{"compound": "orthorhombic CeBaO3", "space_group": "Pnma, No. 62", "method": "r2SCAN", "enthalpy of formation [eV atom⁻¹]": -3.43, "expt.": "formation enthalpy = -3.5002 eV/atom (perovskite, powder, 298 K, solution calorimetry)"}
{"compound": "hexagonal AgYO2", "space_group": "P6_3/mmc, No. 194", "method": "r2SCAN", "volume [Å³ per atom]": 16.5}
{"compound": "kesterite Cu2CdGeS4", "space_group": "I-4", "method": "HSE06", "calculated smallest direct gap [eV]": 1.64, "expt.": "Cu2CdGeS4 (Pmn21): band gap = 2.04 eV (powder, external quantum efficiency edge)"}
{"compound": "Na2CdSiS4", "space_group": "Pmn21", "method": "HSE06", "volume [Å³ per atom]": 24.6}
{"compound": "orthorhombic Bi2PdK2", "space_group": "Cmmm, No. 65", "method": "r2SCAN+rVV10", "density [g/cc]": 6.19, "signed distance to the hull of all other phases (positive above) [meV/atom]": 58, "E_coh [eV atom⁻¹]": 2.67, "D(EF) [per eV per atom]": 0.497}
{"compound": "rhombohedral FeBiO3", "method": "r2SCAN+U+rVV10", "density [g/cc]": 8.42, "signed distance to the hull of all other phases (positive above) [meV/atom]": -6, "expt.": "density = 8.37 g/cm³"}
{"compound": "orthorhombic VTiO4", "space_group": "C222_1, No. 20", "method": "r2SCAN+U", "calculated smallest direct gap [eV]": 0.14}
{"compound": "tetragonal Ni7Li2Si3", "space_group": "I4/mmm, No. 139", "method": "r2SCAN", "net magnetization [μB/atom]": 0.05}
{"compound": "orthorhombic PdCdO2", "space_group": "Pmna, No. 53", "method": "r2SCANh", "calculated smallest direct gap [eV]": 2.27, "density [g/cc]": 7.50, "signed distance to the hull of all other phases (positive above) [meV/atom]": 49}
{"compound": "V2MoB6", "space_group": "R-3m", "method": "PBE", "density [g/cc]": 5.85, "signed distance to the hull of all other phases (positive above) [meV/atom]": 1, "E_coh [eV atom⁻¹]": 6.71, "D(EF) [per eV per atom]": 0.39}
{"compound": "rhombohedral Ta3C2N", "space_group": "R-3m, No. 166", "method": "r2SCAN", "signed distance to the hull of all other phases (positive above) [meV/atom]": 42, "D(EF) [per eV per atom]": 0.27}
{"compound": "monoclinic VMnCl5", "space_group": "C2/m, No. 12", "method": "r2SCANh", "enthalpy of formation [eV atom⁻¹]": -1.74}
{"compound": "rhombohedral PbCa4O5", "space_group": "R-3m, No. 166", "method": "r2SCAN", "volume [Å³ per atom]": 14.5}
{"compound": "BaMg(BO3)F", "space_group": "P-6c2", "method": "r2SCAN", "r2SCAN electronic dielectric constant": 2.70}
{"compound": "rhombohedral TaRbO3", "space_group": "R-3, No. 148", "method": "HSE06", "calculated smallest direct gap [eV]": 6.01}
{"compound": "orthorhombic AgCsPO4", "space_group": "Cmme, No. 67", "method": "HSE06", "enthalpy of formation [eV atom⁻¹]": -1.66}